Simulation summary

ordered AlP0.5As0.5 (P-4m2, No. 115)
functional: GFN1-xTB (tight binding)
remark: without LO-TO splitting
highest Γ-point phonon frequency: 389 cm^-1

ZrSnS4 (P2/m), +1% uniaxial strain along [001]
functional: PET-OMAD-S+D3(BJ) (machine-learned potential)
remark: without LO-TO splitting
highest Γ-point phonon frequency: 336 cm^-1

MoS2, sheet, +4% in-plane biaxial strain
functional: non-SCC DFTB+LJ (tight binding)
remark: without LO-TO splitting
highest Γ-point phonon frequency: 686 cm^-1

TaS2, sheet
functional: GGA-PBEsol
remark: without LO-TO splitting
highest Γ-point phonon frequency: 392 cm^-1

ordered Si0.5Ge0.25Sn0.25 (P-4m2, No. 115), -3% axial strain along [001] at fixed cross-section
functional: GFN1-xTB (tight binding)
remark: without LO-TO splitting
highest Γ-point phonon frequency: 366 cm^-1

tetragonal YOCl (P4/nmm, No. 129), sheared by +1.12% between the [001] and [100] axes
functional: r2SCAN meta-GGA
remark: without LO-TO splitting
highest Γ-point phonon frequency: 524 cm^-1

CoPtSn4 (P4/mmm, No. 123)
functional: RPBE
remark: without LO-TO splitting
highest Γ-point phonon frequency: 172 cm^-1

TiGe (P6_3/mmc, No. 194), fixed SnGe cell
functional: r2SCAN meta-GGA
remark: without LO-TO splitting
highest Γ-point phonon frequency: 191 cm^-1

PtLi3Sn4 (P2/m, No. 10)
functional: PET-OMAD-S (machine-learned potential)
remark: doubtful: it relaxed to a cell whose proportions differ from the given one's by over 8%; without LO-TO splitting
highest Γ-point phonon frequency: 434 cm^-1

omega-phase Ti, +3% equibiaxial strain in (10-10)
functional: MEAM (force field)
remark: without LO-TO splitting
highest Γ-point phonon frequency: 207 cm^-1

VMoGe4 (Pmc21)
functional: PET-OMat-S (machine-learned potential)
remark: without LO-TO splitting
highest Γ-point phonon frequency: 316 cm^-1

B4NPAs2 (R3m, No. 160)
functional: PET-OMat-S (machine-learned potential)
remark: without LO-TO splitting
highest Γ-point phonon frequency: 953 cm^-1

Os2AuZn4Ga (R-3m, No. 166)
functional: PET-OMAD-S (machine-learned potential)
remark: without LO-TO splitting
highest Γ-point phonon frequency: 207 cm^-1

EuSnO2Cl2 (P4mm, No. 99)
functional: MACE-MPA-0 (machine-learned potential)
remark: without LO-TO splitting
highest Γ-point phonon frequency: 486 cm^-1

Ir3Pd (Pm-3m, No. 221)
functional: DFT-LDA
remark: without LO-TO splitting
highest Γ-point phonon frequency: 218 cm^-1

MoSe2, sheet, +0.5% uniaxial strain along the shortest lattice vector
functional: GGA-PBE
remark: without LO-TO splitting
highest Γ-point phonon frequency: 344 cm^-1

Sb3AlAs4 (Pmm2, No. 25)
functional: SevenNet-l3i5 (machine-learned potential)
remark: without LO-TO splitting
highest Γ-point phonon frequency: 270 cm^-1

AgScO2 (P3m1, No. 156)
functional: MACE-MPA-0 (machine-learned potential)
remark: without LO-TO splitting
highest Γ-point phonon frequency: 662 cm^-1

ordered Sn0.125Si0.375Ge0.5 (P-43m, No. 215), -1% equibiaxial strain in (001)
functional: MACE-MPA-0 (machine-learned potential)
remark: without LO-TO splitting
highest Γ-point phonon frequency: 308 cm^-1

ZrGeO4 (C2/m), on the lattice of ZrTiO4
functional: MACE-MPA-0 (machine-learned potential)
remark: without LO-TO splitting
highest Γ-point phonon frequency: 779 cm^-1
measured: unstrained ZrGeO4 (I41/a): highest zone-centre phonon 802 cm⁻¹ (powder, Raman spectroscopy)

CdTeMoO6 (P-421m), +2.4% biaxial strain in the (001) plane
functional: PBE+D3(BJ)
remark: without LO-TO splitting
highest Γ-point phonon frequency: 931 cm^-1

CdCl2-type NiCl2 (R-3m), -3% biaxial strain in the (0001) plane, other dimensions held
functional: vdW-DF-C09
remark: without LO-TO splitting
highest Γ-point phonon frequency: 287 cm^-1

t-ZrO2, -3.6% biaxial strain in (001), no Poisson relaxation
functional: GGA-PBE
remark: without LO-TO splitting
highest Γ-point phonon frequency: 698 cm^-1
measured: unstrained ZrO2 (tetragonal, P42/nmc): highest zone-centre phonon 648 cm⁻¹ (powder, Raman spectroscopy)

In2Ga2SSe3 (P3m1, No. 156)
functional: PBE+D3(BJ)
remark: without LO-TO splitting
highest Γ-point phonon frequency: 302 cm^-1

TaWMo2As4 (Pmm2, No. 25)
functional: PET-MAD-S 1.6 (machine-learned potential)
remark: without LO-TO splitting
highest Γ-point phonon frequency: 285 cm^-1

NaAuTe (P6_3/mmc, No. 194), [0001] axis strained uniaxially by +0.5%
functional: GGA-PBE
remark: without LO-TO splitting
highest Γ-point phonon frequency: 124 cm^-1

KLaHf2O6 (I-42m), +3% uniaxial strain along [001]
functional: GGA-PBEsol
remark: without LO-TO splitting
highest Γ-point phonon frequency: 779 cm^-1

CaZrIn3Sn3 (P4mm, No. 99)
functional: SevenNet-0 (machine-learned potential)
remark: without LO-TO splitting
highest Γ-point phonon frequency: 150 cm^-1

GaSe, sheet, +1% in-plane biaxial strain
functional: r2SCAN meta-GGA
remark: without LO-TO splitting
highest Γ-point phonon frequency: 304 cm^-1

cubic perovskite YAlO3, under 2.5 GPa
functional: SevenNet-l3i5 (machine-learned potential)
remark: without LO-TO splitting
highest Γ-point phonon frequency: 743 cm^-1

Li2AsBiO6 (R3, No. 146)
functional: PET-OMAD-S+D3(BJ) (machine-learned potential)
remark: without LO-TO splitting
highest Γ-point phonon frequency: 640 cm^-1

ordered Ga0.5Al0.5As (P3m1, No. 156)
functional: PET-OMat-S (machine-learned potential)
remark: without LO-TO splitting
highest Γ-point phonon frequency: 345 cm^-1